[r²SCAN] La3Rh2Ag2Ge4 (Immm), Pt substituting for Ag, 1 in 6: a = 4.209 Å, lattice parameter b = 4.354 Å, c-axis length = 25.71 Å, average distance from the dopant site to its 3 nearest neighbors = 2.505 Å, atomic volume change ΔΩ/Ω_0 = -0.630 %
[PBEsol] NdKS2 (R-3m): a = 4.120 Å, c-axis length = 21.66 Å, mass per unit volume = 3.873 g/cm3, mean NN distance = 2.898 Å, mean bond length at the Nd site for 6-fold coordination = 2.799 Å [experimental value: a = 4.163 Å (single crystal, single-crystal X-ray diffraction)]